Computed values

When InGaPAs [R3m] (-1.5% biaxial strain in the (0001) plane) is calculated with MS-B86bl, the calculated minimum direct energy gap is 0.159 eV.
When CaMg<sub>3</sub>Se<sub>4</sub> [Cm] (-3.6% uniaxial strain along [010], other dimensions held) is calculated with vdW-DF-cx, the calculated minimum direct energy gap is 2.835 eV.
When Ag2PbS3 [Cmc21] is calculated with DFT (r2SCAN) (remark: doubtful: the gap is so narrow that the bands may be crossed or inverted), the calculated minimum direct energy gap is 0.030 eV.
When RbNa<sub>2</sub>TaSe<sub>4</sub> [I-42m] is calculated with LC-ωPBE+SOC, the calculated minimum direct energy gap is 7.580 eV.
We ran MS-PBEl on KLiZrF<sub>6</sub> [P312] and found that its calculated minimum direct energy gap is 7.484 eV.
When Ca<sub>2</sub>ScAuO<sub>6</sub> [Fm-3m] is calculated with r2SCAN+D3(BJ), the calculated minimum direct energy gap is 2.195 eV.
We ran DFT (r2SCAN) on LiNO2 [Amm2] and found that its calculated minimum direct energy gap is 1.256 eV.
We ran PBEsol+D3 on SrSiF6 [Fm-3m] and found that its calculated minimum direct energy gap is 7.271 eV.
We ran hybrid DFT (HSE06) on Sb2O5 [Fdd2] (-1% biaxial strain in the (001) plane) and found that its calculated minimum direct energy gap is 2.960 eV.
When Y<sub>2</sub>Ga<sub>2</sub>AlAs<sub>5</sub> [R3m] is calculated with hybrid DFT (HSE06), the calculated minimum direct energy gap is 1.246 eV.
We ran B3LYP on MgCdSe<sub>2</sub> [R3m] (-3.6% uniaxial strain along [0001], other dimensions held) and found that its calculated minimum direct energy gap is 2.721 eV.
We ran evGW0@PBEsol on SnGe3S4 [Pm] (on the lattice of SnGe3Se4) and found that its calculated minimum direct energy gap is 2.122 eV. In the lab, Ge0.75Sn0.25S (Pnma) shows a smallest direct gap of 1.43 eV (nanostructure, diffuse reflectance).